Calculated properties

| compound | space group | system | experiment | method | remark | result |
|---|---|---|---|---|---|---|
| CrCu3 | Pmmn | -2% biaxial strain in the (001) plane | - | DFT-PBEsol | - | net magnetic moment μ 0.00 μ_B/atom |
| Al<sub>4</sub>CoIr<sub>5</sub> | P4/mmm | - | - | PBEsol+DMFT | - | largest persistent d-electron local moment in the paramagnet 1.825 μB; maximum equal-time d-shell moment 2.012 μB |
| ScGaO<sub>3</sub> | R3m | - | - | DFT-PBEsol | doubtful: the cell is unstable against strain in DFT | elastic constant C<sub>11</sub> 247.0 GPa; elastic constant C<sub>12</sub> 243.1 GPa; elastic constant C<sub>13</sub> 73.39 GPa; elastic constant C<sub>33</sub> 279.0 GPa; elastic constant C<sub>44</sub> 54.10 GPa |
| ordered HfS<sub>1.5</sub>Se<sub>0.5</sub> | Cm | - | - | r2SCAN+D3(BJ) | - | calculated VBM–CBM gap 1.35 eV |
| Sn<sub>4</sub>Si<sub>9</sub>C | Cm | +1.6% [001] uniaxial strain | - | DFT-r2SCAN | - | first-shell C bond distance (max.) 2.176 angstrom; average transverse strain -0.298 % |
| LiCdCl3 | C2/m | - | - | vdW-DF3-opt1 | - | electron effective mass m* 0.47 m_0 |
| ReWSeS<sub>3</sub> | - | sheet, uniaxial strain of +2% parallel to the shortest primitive vector | - | DFT (LDA) | doubtful | vacuum work function 4.24 eV |
| hexagonal germanium oxide | - | -0.75% [1-100] uniaxial strain | - | DFT-r2SCAN | doubtful | harmonic average of the effective mass of holes over crystal directions 7.327 m_0 |
| IrMoTaMn | P-43m | - | - | rVV10 | - | MCA energy (positive for easy-axis anisotropy) 0.000 meV per atom; uniaxial magnetocrystalline anisotropy constant K<sub>u</sub> (positive for easy axis) 0.000 MJ/m³; local orbital moment on the most magnetic species 0.080 μB; total-energy difference E − E(ordered F-43m) 12.50 meV per atom; ν<sub>H</sub> 0.329; polycrystalline P-wave velocity 4.893 km s⁻¹ |
| Ni<sub>3</sub>Pt<sub>4</sub>CoSi<sub>4</sub> | Pm | biaxial ε<sub>∥</sub> = +1.5%, (001) plane | - | DFT-PBEsol | - | density of states within about 0.4 eV of the Fermi energy 0.320 states/eV per atom; strain energy E<sub>s</sub> 4.925 meV per atom; average of the two in-plane principal stresses (tension taken as positive) 4.190 GPa |
| AlIr | P2<sub>1</sub>3 | - | AlIr (Pm-3m): density 13.709 g/cm³ (X-ray) | DFT-r2SCAN | - | theoretical density 13.00 g/cm^3; mean nearest-neighbour distance 2.493 angstrom; unit-cell parameter a 4.820 angstrom; average nearest-neighbor distance at the 7-coordinate Ir site 2.584 angstrom |
| Mn2IrCo2PtAl2 | P-4m2 | - | - | SevenNet-0 (machine-learned potential) | - | softest optical mode frequency at q = 0 (negative if unstable) 53.22 1/cm |
| PtNi2CuTi4 | P4mm | - | - | DFT-PBEsol | - | enthalpy of formation -0.42 eV per atom |
| AlCu<sub>8</sub> | C2/m | - | - | PET-OMat-S (machine-learned potential) | - | enthalpy of formation -0.08 eV per atom |
| 6H-ZnS | P63mc | - | ZnS (phase not stated): electron mass 0.28 m_e (300 K) | DFT-r2SCAN | - | electron effective mass m* 0.20 m_0 |
| AlPt<sub>2</sub>Y | P6<sub>3</sub>/mmc | - | - | DFT-r2SCAN | - | enthalpy of formation -1.27 eV per atom |
| PtHf<sub>4</sub>Se<sub>6</sub>Te<sub>4</sub> | P3m1 | - | - | r2SCAN+rVV10 | - | density of states within about 0.4 eV of the Fermi energy 0.153 states/eV per atom |
| ordered ScTe<sub>0.5</sub>Se<sub>0.5</sub> | Cm | - | - | SevenNet-l3i5 (machine-learned potential) | - | Hill-averaged shear modulus G<sub>H</sub> 31.49 GPa; modulus of elasticity (Hill average) 82.55 GPa; largest normal-mode wavenumber at the simulation cell's Brillouin-zone center 221.1 1/cm; energy measured from that of the R3m ordering with an unlike-pair fraction of 40% 45.88 meV per atom; ν<sub>H</sub> 0.311; polycrystalline P-wave velocity 4.658 km s⁻¹ |
| NiMn<sub>4</sub>InSe<sub>8</sub> | F-43m | - | - | PBEsol+DMFT | - | largest persistent d-electron local moment in the paramagnet 3.677 μB; maximum equal-time d-shell moment 3.841 μB |
| As<sub>3</sub>Cl<sub>14</sub>Br | I4/m | - | - | DFT-r2SCAN | - | electron effective mass m* 0.44 m_0 |
| AuTl<sub>5</sub>O<sub>2</sub>Se | P4/mmm | - | - | SCAN+rVV10 | - | enthalpy of formation -0.30 eV per atom |
| PrKS<sub>2</sub> | R-3m | biaxial ε<sub>∥</sub> = +0.8%, (0001) plane | - | SevenNet-l3i5 (machine-learned potential) | - | strain energy E<sub>s</sub> 0.963 meV per atom; average of the two in-plane principal stresses (tension taken as positive) 0.664 GPa |
| Fe<sub>2</sub>TiSc | P4/mmm | - | - | LDA (VWN) | - | calculated VBM–CBM gap 0.00 eV |
| W2Mo2CrN5 | P3m1 | at 15 GPa | - | DFT-r2SCAN | - | density of states within about 0.4 eV of the Fermi energy 0.610 states/eV per atom |
| ordered Cd<sub>2</sub>Sn<sub>0.5</sub>Si<sub>0.5</sub>O<sub>4</sub> | P2/m | - | - | optB88-vdW | - | cell volume per atom 12.3 Å3/atom |
| RuMg<sub>2</sub>H<sub>6</sub> | Fm-3m | +2% strain along [111], no Poisson relaxation | - | rSCAN | - | calculated min. direct gap 3.456 eV |
| BiCsS<sub>2</sub> | R3m | - | - | DFT-PBEsol | - | elastic constant C<sub>13</sub> 25.92 GPa; elastic constant C<sub>33</sub> 76.41 GPa; elastic constant C<sub>44</sub> 21.16 GPa; ν<sub>H</sub> 0.279; polycrystalline P-wave velocity 3.457 km s⁻¹; polycrystalline shear wave velocity 1.913 km s⁻¹ |
| Sr6LiMgIn4 | C2/m | -1.5% uniaxial strain along [100] | - | HISS | - | density of states within about 0.4 eV of the Fermi energy 0.592 states/eV per atom |
| Cu<sub>4</sub>Ti<sub>3</sub> | I4/mmm | biaxial ε<sub>∥</sub> = -2.4%, (001) plane | unstrained Cu4Ti3 (I4/mmm): volume 13.86 Å³/atom (diffraction) | EAM (force field) | doubtful: it relaxed to a cell whose proportions differ from the given one's by over 8% | cell volume per atom 14.3 Å3/atom |
| ordered In<sub>0.6</sub>Al<sub>0.3</sub>Ga<sub>0.1</sub>P | Pm | biaxial ε<sub>∥</sub> = -3%, (100) plane | - | GLLB-SC | - | calculated min. direct gap 1.990 eV |
| TiSe | Pnma | +1.6% uniaxial strain along [001], other dimensions held | - | DFT-PBEsol | - | calculated VBM–CBM gap 0.00 eV |
| CaMnO2 | P4/mmm | spins up-up-down-down | - | DFT-PBEsol | - | net magnetic moment μ 0.00 μ_B/atom |